Calculated properties

PBEsol predicts that monoclinic ordered Sc₀.₂₅Ga₀.₂₅Al₀.₅N in Cm, No. 8 has a hole effective mass mh* harmonically averaged over directions of 2.311 m₀, an arithmetic mean of the Voigt and Reuss shear moduli of 78.79 GPa, an E_VRH of 206.1 GPa, a Poisson's ratio (Voigt–Reuss–Hill average) of 0.308 and a polycrystalline P-wave velocity of 8.407 km s⁻¹. r2SCAN gives hexagonal C1 Ge1 Sn2 in P6₃mc, No. 186 (-3.6% biaxial strain in the (10-10) plane) a c lattice constant of 12.74 Å, a crystallographic density Dx of 6.357 g cm⁻³, an average nearest-neighbor distance of 2.288 Å, a distance from germanium to the closest atom in its first coordination shell of 2.499 Å, a largest Ge–ligand distance in the first coordination shell of 2.555 Å and a strain perpendicular to the (101̄0) plane of 2.786 %. BLYP gives cubic AlNbO₄ (aluminum niobate) in F4̄3m, No. 216 a Poisson's ratio (Voigt–Reuss–Hill average) of 0.391, a polycrystalline P-wave velocity of 7.510 km s⁻¹, a speed of sound (shear waves, polycrystal) of 3.173 km s⁻¹ and a θD^el of 367.9 K. rev-vdW-DF2 predicts that B19 TiPt in Pmma (+2% biaxial strain in the (001) plane) has a theoretical bandgap of 0.00 eV. PBEsol gives Lu10CuAu in I4/mmm a cell volume per atom of 25.0 Å^3/atom. HSE06 predicts that orthorhombic Hg1 Na2 S2 Se2 Si1 in Fmm2, No. 42 has a conduction-band effective mass of 0.22 m₀. MACE-MPA-0 (machine-learned potential) gives trigonal Hf₂N (dihafnium nitride) in P3̄m1, No. 164 a formation enthalpy of -1.29 eV atom⁻¹. HSE06 gives tetragonal Li₃PO₄ (lithium phosphate) in I4̄2m, No. 121 a theoretical lowest direct band-gap energy E_dir of 8.560 eV, an arithmetic mean of the Voigt and Reuss shear moduli of 48.10 GPa, an E_VRH of 119.8 GPa, an elastic stiffness c11 of 127.5 GPa, an elastic stiffness c12 of 45.04 GPa and an elastic stiffness c13 of 61.60 GPa. As measured, Li3PO4 (Pnma) has an optical gap of 8.37 eV (single crystal, 78 K, optical absorption edge at K = 100 cm-1).